ordered Hf0.5Zr0.5Fe2 [P-3m1], at the lattice parameters of HfTiFe4 by DFT (PBEsol) -> incompressibility 111 GPa
intermetallic Sc5HfAg4 [P4/mmm] by DFT (PBEsol) -> incompressibility 89 GPa
intermetallic PtPd3Co4 [I4/mmm] by EAM (force field) -> incompressibility 204 GPa
InBiTe [Pnma] by PET-OMat-S (machine-learned potential) (remark: doubtful: it relaxed to a cell whose proportions differ from the given one's by over 8%) -> incompressibility 17 GPa
KH (potassium hydride) [Fm-3m] by DFT (PBEsol) -> incompressibility 15 GPa; vs measured: bulk modulus 15.6 GPa (powder, high-pressure X-ray diffraction)
Ti2PtSiGe [Immm] by DFT (PBEsol) -> incompressibility 172 GPa
Mg2ZnCdO4 [C2/m] by DFT (PBEsol) -> incompressibility 158 GPa
intermetallic Ag6Cu [C2/m] by PET-MAD-S 1.6 (machine-learned potential) -> incompressibility 91 GPa
intermetallic Co2Sn3 [C2/m] by PET-OMat-S (machine-learned potential) -> incompressibility 88 GPa
BeSnPSb [Cc] by DFT (PBEsol) -> incompressibility 63 GPa
SbGa3P2As2 [Cm] by GFN1-xTB (tight binding) -> incompressibility 62 GPa
intermetallic TiRuCu [I4mm] by DFT (PBEsol) -> incompressibility 194 GPa
Mg2HgCdTe4 (magnesium mercury cadmium telluride) [P3m1] by HSE06 hybrid DFT -> incompressibility 39 GPa
MgAl2SnO6 [P-3m1] by r²SCAN+D3(BJ) -> incompressibility 95 GPa
Cr7Ge (chromium germanide) [Pm-3] by DFT (PBEsol) -> incompressibility 261 GPa
SbNO [I212121] by r2SCAN meta-GGA -> incompressibility 24 GPa
La6O6SeS2 [P-31m] by DFT (PBEsol) -> incompressibility 105 GPa
Ti4Ni2Si3Ge [Amm2] by MACE-MPA-0 (machine-learned potential) -> incompressibility 162 GPa
Mg6SnAl [P4/mmm] by r2SCAN meta-GGA -> incompressibility 49 GPa
intermetallic Ti3Mo4 [I4/mmm] by PET-MAD-S 1.6 (machine-learned potential) -> incompressibility 156 GPa
TiCr2AlC2 (chromium titanium aluminum carbide) [P63/mmc] by PET-OMat-S (machine-learned potential) -> incompressibility 157 GPa
CuZn2AlTe4 (copper zinc aluminum telluride) [Ama2] by SevenNet-0 (machine-learned potential) -> incompressibility 47 GPa
MgAs2O6 [P-31m] by MACE-MPA-0 (machine-learned potential) -> incompressibility 130 GPa
intermetallic Ni3AgCu2Al2 [Pmmm] by DFT (PBEsol) -> incompressibility 171 GPa
CsKGe2H6 [Pm], at the lattice parameters of RbKGe2H6 by PET-OMat-S (machine-learned potential) -> incompressibility 14 GPa
intermetallic TaIrCu4 [F-43m] by DFT (PBEsol) -> incompressibility 238 GPa
NiGe (nickel germanide) [Pm-3m] by r2SCAN meta-GGA -> incompressibility 153 GPa
CrPt4 [P-1] by PET-OMat-S (machine-learned potential) -> incompressibility 210 GPa
Al2SnSe (aluminum tin selenide) [I-42d] by SevenNet-0 (machine-learned potential) -> incompressibility 45 GPa
SrIn2O4 (strontium indate) [R-3m] by r²SCAN+D3(BJ) -> incompressibility 112 GPa
Ga3Al3P4N2 [P3m1] by r2SCAN meta-GGA -> incompressibility 108 GPa
RbPtO6I [P312] by DFT (PBEsol) -> incompressibility 57 GPa